monoclinic potassium hexachlorostannate, +0.8% biaxial strain parallel to (010) by PET-OMat-S (machine-learned potential) => volume 31.5 Å³/atom [experimental value: unstrained K2SnCl6 (P4/mnc): volume = 27.61 Å³/atom (diffraction)]
SrZn2N2 (No. 10) by GGA-PBEsol => volume 14.5 Å³/atom
orthorhombic tridymite (SiO2) (C2221), -2% biaxial strain in the (001) plane by PET-MAD-S 1.6 (machine-learned potential) => volume 14.3 Å³/atom [experimental value: unstrained SiO2 (C2221): volume = 15.08 Å³/atom (diffraction)]
tetragonal strontium hafnate (No. 140), -1.6% biaxial strain parallel to (001) by GGA-PBE => volume 13.6 Å³/atom
SnSi3 (No. 160), +1.5% axial strain in the [11-20] direction by AM05 => volume 23.9 Å³/atom
YSc6InN8 (Pmm2) by MACE-MPA-0 (machine-learned potential) => volume 12.1 Å³/atom
Sc2LuAlO6 (P-6m2), at 6 GPa by r²SCAN => volume 11.6 Å³/atom
PbSnC2 (No. 156) by r²SCAN => volume 17.3 Å³/atom